DFT results

DFT (r2SCAN) gives NbTaS [P4/nmm, #129] a density ρ of 9.79 g/cm³, a ΔE vs. competing phases of 9 meV atom⁻¹, a cohesion energy of 6.55 eV atom⁻¹ and a density of states at the Fermi level of 0.64 per eV per atom.
DFT (r2SCAN) gives the (31-1) surface of Be2Sc2Al4O11 [C2/c] a surface energy per unit area of 1.63 J m-2.
DFT (r2SCAN) gives TeSeO4 [Ima2, #46] an atomic volume of 15.7 Å³ per atom. As measured, TeSeO4 (P1) has a volume of 15.14 Å³/atom (diffraction).
DFT (r2SCAN) predicts that Ti9C4O2 [P-3c1, #165] has a bulk modulus B of 210 GPa.
DFT (r2SCAN) gives Na2Si6O13 [C2/c, #15] a total magnetic moment per atom of 0.00 Bohr magnetons per atom.
DFT (r2SCAN) predicts that the (100) surface of Ba3ZnO4 [Pmm2] has a surface energy per unit area of 0.57 J m-2.
DFT (r2SCAN) predicts that In2Mn3Te3O18 [R32, #155] (remark: the magnetic order is undecided) has a maximum magnetic moment on an individual atom of 2.41 μB, a saturation magnetisation μ_0M_s of 0.12 T and a FM stabilisation energy against the most favourable competing order of -4 meV per magnetic atom.
r2SCAN+rVV10 gives Bi3SbS6 [Pmc21] a hydrogenic acceptor binding energy of 9.8 meV, an aB* of a hydrogen-like acceptor of 13.4 Å, an Eb (hydrogenic donor) of 2.5 meV, an effective donor Bohr radius aD of 54.5 Å and a static permittivity εs in the screened Coulomb potential of a point charge of 56.7.